Simulation summary

| Formula | Symmetry | Case | Theory | Remark | Result | expt. |
|---|---|---|---|---|---|---|
| Pb2CGe | No. 156 | - | rev-vdW-DF2 | - | average volume per atom 24.2 Å^3/atom | - |
| Na2PNO6 | No. 6 | - | vdW-DF-cx | doubtful | m_e* 1.08 m_e | - |
| WMoCo3Ru3 | No. 187 | pressurized to 10 GPa | LAK | - | average DOS within approximately ±0.2 eV of the Fermi level 0.589 states/eV per atom | - |
| osmium sesquisilicide | No. 60 | - | PBEsol | - | m_e* 0.36 m_e | - |
| rhombohedral lanthanum gallate | - | -0.75% (0001) biaxial strain | PET-OMAD-S (machine-learned potential) | without LO-TO splitting | highest Γ-point phonon frequency 681 cm-1 | - |
| Mg2GeSiN4 | No. 4 | +0.5% (010) biaxial strain | PET-OMAD-S (machine-learned potential) | - | E_strained − E_unstrained 0.668 meV per atom; average in-plane stress (tensile positive) 1.807 GPa | - |
| CoVO2F2 | No. 40 | - | PBE+U | - | a-axis length 12.26 Å; cell parameter along the b axis 6.790 Å; length of lattice vector c 6.568 Å | - |
| germanium nitride | No. 159 | - | MACE-MPA-0 (machine-learned potential) | - | formation energy from the elements -0.11 eV atom⁻¹ | Ge3N4 (phase not stated): formation enthalpy -65.3 kJ/mol (298 K) |
| CoCu | No. 12 | C2/m-type ordering | PET-OMat-S (machine-learned potential) | - | formation energy from the elements 0.12 eV atom⁻¹ | - |
| cupric oxide | No. 131 | - | LDA | - | average DOS within approximately ±0.2 eV of the Fermi level 0.540 states/eV per atom; mean carrier speed at the Fermi energy 3.062 10⁵ m/s | - |
| CaCdZn10 | P6/mmm | +2.4% uniaxial strain along [11-20] | LDA | - | average DOS within approximately ±0.4 eV of the Fermi level 0.331 states/eV per atom | - |
| Pd4In5Ga3 | No. 215 | - | MACE-MPA-0 (machine-learned potential) | - | average volume per atom 21.1 Å^3/atom | - |
| SnSiGe2 | No. 115 | uniaxial strain ∥ [001]: +2.4% | PBEsol | - | E_strained − E_unstrained 2.735 meV per atom; stress along the uniaxial loading direction (positive for tension) 1.347 GPa | - |
| ZrSi3O8 | No. 115 | pressurized to 12 GPa | PBE0@PBE | - | theoretical smallest valence-to-conduction band gap at the same k-point 6.271 eV | - |
| BiSi3 | Im-3m | -1% biaxial strain in the (001) plane | LDA (VWN) | doubtful | mean carrier speed at the Fermi energy 8.901 10⁵ m/s | - |
| Pt2Pd2GeSi3 | No. 6 | - | PET-OMAD-S (machine-learned potential) | - | formation energy from the elements -0.65 eV atom⁻¹ | - |
| VFe3N | No. 123 | -0.5% (110) biaxial strain | LDA | doubtful | average volume per atom 9.8 Å^3/atom | - |
| wurtzite indium arsenide | - | -4.5% (0001) biaxial strain | revPBE | without LO-TO splitting | highest Γ-point phonon frequency 217 cm-1 | InAs (P63mc): highest zone-centre phonon 217.2 cm⁻¹ (nanostructure, 78 K, Raman scattering) |
| HfWO5 | No. 31 | - | HSE06 | - | theoretical smallest valence-to-conduction band gap at the same k-point 2.208 eV | - |
| scandium aluminate | No. 12 | +4.5% (001) biaxial strain | PBEsol | - | distance from scandium to the furthest atom in its first coordination sphere 2.272 Å; (001) out-of-plane strain -2.389 % | - |
| Mg2SbBr | No. 166 | - | MACE-MPA-0 (machine-learned potential) | - | wavenumber of the lowest-lying optical phonon at the Brillouin zone centre (negative if imaginary) -46.26 cm-1 | - |
| CoPtSn4 | P4/mmm | - | MACE-MPA-0 (machine-learned potential) | - | elastic modulus C44 23.72 GPa; isotropic Poisson ratio (VRH) 0.345; longitudinal sound velocity v_l (polycrystalline) 3.697 km s⁻¹; transverse sound velocity v_t of the polycrystalline aggregate 1.800 km s⁻¹; Debye temperature derived from elastic moduli 216.2 K | - |
| AlInGa2O6 | No. 164 | - | PBEsol+D3 | doubtful | hole effective mass m_h* harmonically averaged over directions 1.847 m_e | - |
| rock-salt hafnium carbide | No. 225 | pressurized to 15 GPa | PBEsol | - | theoretical E_gap 0.00 eV | - |